DFT results

Q: What does DFT (PBEsol) give for monoclinic VMoB₂ (Pm)?
A: The volume per atom is 9.6 Å3/atom.

Task: estimate the r2SCAN meta-GGA result for monoclinic ordered K₀.₅Rb₂.₅AgBr₂ (C2/m).
Answer: volume per atom 42.4 Å3/atom

Task: estimate the HSE06 hybrid DFT result for trigonal SrTa₂O₆ (P3̄1m).
Answer: volume per atom 14.5 Å3/atom
In experiments on SrTa2O6 (Pnma), the volume is 13.12 Å³/atom (diffraction).

Task: estimate the DFT-LDA result for monoclinic TiPtTe₄ (P2/m) (pressurized to 1.5 GPa).
Answer: volume per atom 24.8 Å3/atom

Q: What does r2SCAN meta-GGA give for LaLuBi2 (P4/mmm)?
A: The volume per atom is 33.6 Å3/atom.

Q: What does PET-OMat-S (machine-learned potential) give for CaScSb2 (I4/mmm) (+1.2% biaxial strain in the (001) plane)?
A: The volume per atom is 29.1 Å3/atom.

Task: estimate the PET-OMat-S (machine-learned potential) result for orthorhombic V₁₁Co (Immm).
Answer: volume per atom 13.1 Å3/atom

Task: estimate the DFT-LDA result for orthorhombic ordered Cd₀.₆Hg₀.₄Te (Imm2).
Answer: volume per atom 33.4 Å3/atom

Task: estimate the DFT-LDA result for cubic Ni₂CuPb (Fm3̄m).
Answer: volume per atom 13.2 Å3/atom

Task: estimate the r2SCAN meta-GGA result for monoclinic Y₄PSe₂O (P2/m).
Answer: volume per atom 21.1 Å3/atom

Task: estimate the MACE-MPA-0 (machine-learned potential) result for 8H-ZnS (P63mc) (+1.2% biaxial strain in the (11-20) plane).
Answer: volume per atom 20.5 Å3/atom
In experiments on unstrained ZnS (8-layer polytype, P63mc), the volume is 19.71 Å³/atom (diffraction).

Task: estimate the r2SCAN meta-GGA result for tetragonal Li₄ZrS₄ (I4̄2m).
Answer: volume per atom 21.9 Å3/atom

Q: What does HSE06 hybrid DFT give for orthorhombic ScPb (Pnma)?
A: The volume per atom is 25.1 Å3/atom.

Task: estimate the vdW-DF-cx result for trigonal K₂GeF₆ (ε_biax = +1.2% in the (0001) plane).
Answer: volume per atom 14.9 Å3/atom
In experiments on unstrained K2GeF6 (P-3m1), the volume is 14.13 Å³/atom (diffraction).

Q: What does DFT (PBEsol) give for CdZn4SeTe4 (Imm2)?
A: The volume per atom is 27.9 Å3/atom.

Task: estimate the HSE06+D3 result for rhombohedral ordered Zr₀.₇₅Ti₀.₂₅S₂ (R3̄m) (pressurized to 2 GPa).
Answer: volume per atom 21.3 Å3/atom